Computed values

Compound  Symmetry  System  experiment  Theory  Remark  Result
HfO₄Zr  Pc, No. 7  neutral O vacancy defect (site 2 of 4), calculated in a cell of 24 atoms  -  HSE06@PBE  -  computed max. energy gap near E_F 3.179 eV; computed energy of the lowest unoccupied state relative to the highest occupied state 2.163 eV
AlGaN₂  P3m1, No. 156  -  -  LDA (VWN)  -  computed max. energy gap near E_F 2.763 eV; computed energy of the lowest unoccupied state relative to the highest occupied state 2.763 eV
MgZnO2  R3m  neutral Mg-on-Zn antisite, 28-atom cell  MgZnO2 (alloy, P63mc): band gap = 4.5 eV (film)  HSE06@PBE  -  computed max. energy gap near E_F 3.714 eV; computed energy of the lowest unoccupied state relative to the highest occupied state 3.714 eV
Cd₂MgSe₄Zn  Amm2, No. 38  Al incorporated on the Mg sublattice, 1 of 4 replaced  -  PBE+D3(BJ)  -  computed max. energy gap near E_F 0.932 eV; computed energy of the lowest unoccupied state relative to the highest occupied state 0.000 eV
BiSbTe₃  -  neutral Bi vacancy defect in a sheet, calculated in a cell of 20 atoms  -  PBE+D3(BJ)  doubtful: the cell, or its vacuum, may be too small for this result  computed max. energy gap near E_F 0.274 eV; computed energy of the lowest unoccupied state relative to the highest occupied state 0.000 eV
GeSiO4  C2221  N substituting for O (site 1 of 2), 1 in 16  -  HSE06@PBE  doubtful  computed max. energy gap near E_F 3.047 eV
AlAs₂Ga₂Sb  Imm2, No. 44  neutral Ga vacancy defect (next to 4 As), calculated in a cell of 30 atoms  -  DFT-LDA  -  computed max. energy gap near E_F 0.448 eV; computed energy of the lowest unoccupied state relative to the highest occupied state 0.000 eV
Al₂GaP₃  P3m1, No. 156  neutral Al antisite on the P site (next to 4 Al), calculated in a cell of 24 atoms  -  rSCAN  -  computed max. energy gap near E_F 0.310 eV; computed energy of the lowest unoccupied state relative to the highest occupied state 0.000 eV
ReO3-type O₃W  -  Ta incorporated on the W sublattice, 25% Ta-doped  undoped O3W (P21/c): band gap = 2.75 eV (crystalline)  DFT (PBE)  -  computed max. energy gap near E_F 1.205 eV; computed energy of the lowest unoccupied state relative to the highest occupied state 0.000 eV
beta-Li₃O₄P  -  As incorporated on the P sublattice, 1 of 4 replaced  undoped Li3O4P (Pnma): optical gap = 8.37 eV (single crystal, 78 K, optical absorption edge at K = 100 cm-1)  HSE06@PBE  -  computed max. energy gap near E_F 6.835 eV; computed energy of the lowest unoccupied state relative to the highest occupied state 6.835 eV
Ga₇InSSe₇  P3m1, No. 156  -  -  PBE+D3  -  computed max. energy gap near E_F 0.721 eV; computed energy of the lowest unoccupied state relative to the highest occupied state 0.721 eV
KRbH2  P4/mmm  O substituting for H, 25% O  -  r²SCAN+D3(BJ)  -  computed max. energy gap near E_F 4.022 eV; computed energy of the lowest unoccupied state relative to the highest occupied state 0.000 eV
Mg₅O₆Zn  Cm, No. 8  -  -  PBE0@PBE  -  computed max. energy gap near E_F 5.215 eV; computed energy of the lowest unoccupied state relative to the highest occupied state 5.215 eV
MgHgS2  R3m  -  -  B3LYP  -  computed max. energy gap near E_F 2.137 eV; computed energy of the lowest unoccupied state relative to the highest occupied state 2.137 eV
HfO₈Si₂Zr  I4̄m2, No. 119  Fe incorporated on the Si sublattice (site 2 of 2), 25% Fe-doped  -  PBE0  doubtful  computed max. energy gap near E_F 2.686 eV
Pb₃SSe₂  Immm, No. 71  -  -  optB88-vdW  -  computed max. energy gap near E_F 0.510 eV; computed energy of the lowest unoccupied state relative to the highest occupied state 0.510 eV
K3NbO8  I-42m  N substituting for O (3-fold site), 1 in 16  -  optB86b-vdW  -  computed max. energy gap near E_F 1.305 eV; computed energy of the lowest unoccupied state relative to the highest occupied state 1.305 eV
Nb₂O₅  -  2D slab  -  hybrid DFT (HSE06)  -  computed max. energy gap near E_F 4.348 eV; computed energy of the lowest unoccupied state relative to the highest occupied state 4.348 eV
2H-MoTe₂  P6₃/mmc, No. 194  -  band gap = 1.0 eV (single crystal, resistivity versus temperature)  DFT-LDA  -  computed max. energy gap near E_F 0.639 eV; computed energy of the lowest unoccupied state relative to the highest occupied state 0.639 eV
CdS₅Zn₄  I4̄m2, No. 119  Li incorporated on the Zn sublattice (site 1 of 2), 25% Li-doped  CdS5Zn4 (alloy, F-43m): band gap = 3.25 eV (film, 190 nm, optical absorption)  revPBE+D3(BJ)  -  computed max. energy gap near E_F 2.211 eV; computed energy of the lowest unoccupied state relative to the highest occupied state 0.000 eV
Ba₂O₉SrTi₃  Cm, No. 8  Ta incorporated on the Ti sublattice (site 3 of 3), 1 of 6 replaced  -  DFT (PBE)  -  computed max. energy gap near E_F 2.066 eV; computed energy of the lowest unoccupied state relative to the highest occupied state 0.000 eV
AlAs₃Ga₂  P3m1, No. 156  -  -  DFT (r2SCAN)  -  computed max. energy gap near E_F 0.920 eV; computed energy of the lowest unoccupied state relative to the highest occupied state 0.920 eV
O₈Si₃Ti  Cmmm, No. 65  -  -  PBE0  -  computed max. energy gap near E_F 4.385 eV; computed energy of the lowest unoccupied state relative to the highest occupied state 4.385 eV
GaN₄Sc₂Y  R3m, No. 160  neutral Sc antisite on the Y site, calculated in a cell of 32 atoms  -  GLLB-SC  -  computed max. energy gap near E_F 2.023 eV; computed energy of the lowest unoccupied state relative to the highest occupied state 2.023 eV
Cd₂HgSe₄Zn  P3m1, No. 156  neutral Zn vacancy defect, calculated in a cell of 32 atoms  -  PBEsol+D3  -  computed max. energy gap near E_F 0.371 eV; computed energy of the lowest unoccupied state relative to the highest occupied state 0.000 eV
AgAuF4  I4/mcm  Na substituting for Ag, 1 in 4  -  DFT (PBE)  -  computed max. energy gap near E_F 1.130 eV; computed energy of the lowest unoccupied state relative to the highest occupied state 0.649 eV
CGe  P3m1, No. 156  N incorporated on the C sublattice (site 4 of 5), 1 of 20 replaced  -  rVV10  -  computed max. energy gap near E_F 1.204 eV; computed energy of the lowest unoccupied state relative to the highest occupied state 0.000 eV
Be₄O₇Te  F4̄3m, No. 216  neutral O vacancy defect (4-fold site), calculated in a cell of 48 atoms  -  RPBE  -  computed max. energy gap near E_F 2.473 eV; computed energy of the lowest unoccupied state relative to the highest occupied state 0.340 eV
GeSc₂Se₂Te₂  Imm2, No. 44  Li incorporated on the Ge sublattice, 1 of 5 replaced  -  DFT (PBEsol)  -  computed max. energy gap near E_F 0.307 eV; computed energy of the lowest unoccupied state relative to the highest occupied state 0.000 eV
orthorhombic perovskite HfO₃Sr  Pnma, No. 62  P incorporated on the O sublattice (site 2 of 2), 4.17% P-doped  HfO3Sr (Pnma): band gap = 6.1 eV (film, spectroscopic ellipsometry)  DFT (PBEsol)  -  computed max. energy gap near E_F 2.200 eV; computed energy of the lowest unoccupied state relative to the highest occupied state 0.357 eV
MoSeTe₃W  P3m1, No. 156  -  -  HSE06@PBE  -  computed max. energy gap near E_F 1.088 eV; computed energy of the lowest unoccupied state relative to the highest occupied state 1.088 eV
Mg₄O₅Zn  C2/m, No. 12  As incorporated on the O sublattice (next to 5 Mg and 1 Zn), 1 of 15 replaced  -  DFT (PBEsol)  -  computed max. energy gap near E_F 1.597 eV; computed energy of the lowest unoccupied state relative to the highest occupied state 0.196 eV